Experimentally, unstrained GeTe (rhombohedral ferroelectric, R3m) has a highest zone-centre phonon of 127 cm⁻¹ (Raman scattering). Within SevenNet-l3i5 (machine-learned potential), GeTe in Fm-3m (on the lattice of MnTe) (remark: without LO-TO splitting) is found to have a maximum zone-center phonon frequency (no LO-TO splitting) of 59 cm^-1. Within PBEsol, AuCu3-type Sn3Th in Pm-3m, No. 221 (-3% (001) biaxial strain) (remark: without LO-TO splitting) is found to have a maximum zone-center phonon frequency (no LO-TO splitting) of 154 cm^-1.